Crystal & Space group & Case & lab value & Method & Remark & Result \\
\hline
B2 FeV & - & under biaxial strain of -3% in the (001) plane, other dimensions fixed & - & LDA & doubtful & energy difference ΔE with respect to the unstrained lattice 36.88 meV per atom \\
trigonal HfRuI6 & P-31m, trigonal & - & - & r2SCAN+D3(BJ) & - & enthalpy of formation -1.0 eV/atom \\
Mg4NiRh & Cmmm & -3% biaxial strain in the (010) plane & - & r2SCAN-L & - & mean atomic volume 16 Å³/atom \\
tetragonal PtPdNi2Si2 & P4mm, tetragonal & -0.8% [001] uniaxial strain & - & MACE-MPA-0 (machine-learned potential) & - & energy difference ΔE with respect to the unstrained lattice 0.540 meV per atom; tension-positive uniaxial stress -1.683 GPa \\
tetragonal LuAg2 & I4/mmm, tetragonal & - & - & LDA (VWN) & - & theoretical band-gap energy 0.0 eV \\
beta-lead monoxide & Pbcm, orthorhombic & - & volume = 19.08 Å³/atom (diffraction) & LDA & - & mean atomic volume 18 Å³/atom \\
tetragonal Ag2ScBO4 & I-4, tetragonal & - & - & SevenNet-0 (machine-learned potential) & - & lowest q = 0 optical phonon frequency ν_opt (minus sign if imaginary) 56.70 cm^-1 \\
Ti2GeN & R-3m & - & - & HSE06 & - & theoretical band-gap energy 0.0 eV \\